According to r2SCAN+rVV10, the lead tin selenide Pb4SnSe5 (No. 166) has a formation energy from the elements of -0.62 eV/atom. At the r2SCAN level, Al2GeS (No. 122) (face: (0 0 1)) shows a relative area of the {001} form in the equilibrium morphology of 3 %. At the r2SCAN+D4 level, SmThPo6 (Amm2) shows a shear modulus G of 18 GPa and an elastic modulus (E) of 47 GPa. According to r2SCAN, the (1 3 1) surface of potassium erbium copper selenide KEr2CuSe4 (No. 63) has a γ_surf of 0.55 J/m2. According to r2SCAN, cementite-type Cr3C has a formation energy from the elements of 0.11 eV/atom. According to RPBE, the (2 1 1) surface of calcium palladium silicide CaPd4Si2 (No. 136) has a N adsorption energy (RPBE) of 0.36 eV. At the PBEsol level, CoSn (P6/mmm) shows a V/N of 16.4 Å^3/atom. According to HSE06, the scandium rhodium oxide ScRhO3 (No. 14) has a computed lowest direct bandgap of 2.97 eV and a computed energy gap including spin-orbit interaction of 2.96 eV. According to optB86b-vdW, NaZr3Te6 (P-31m) has a density of 5.63 g/cc, an energy above the convex hull of competing phases of 6 meV per atom and a D(EF) of 0.40 per eV per atom. At the r2SCAN level, the (1 0 0) surface of La2GeS (No. 141) shows a H2 adsorption energy ΔE_ads in the molecular state from r2SCAN of -0.14 eV. At the r2SCAN level, the Ta-Mo-Mn compound Ta4MoMn (No. 123) shows a K0 of 229 GPa. According to r2SCAN, spinel Cu2GeO4 (I41/amd) has a largest atomic magnetic moment of 0.67 μB, a μ_0M_s of 0.00 T and a lowest energy among non-FM spin configurations, referenced to FM of -22 meV per magnetic atom. Experiment gives it an ordered moment of 0.89 μB (for Cu, 2 K, neutron powder diffraction).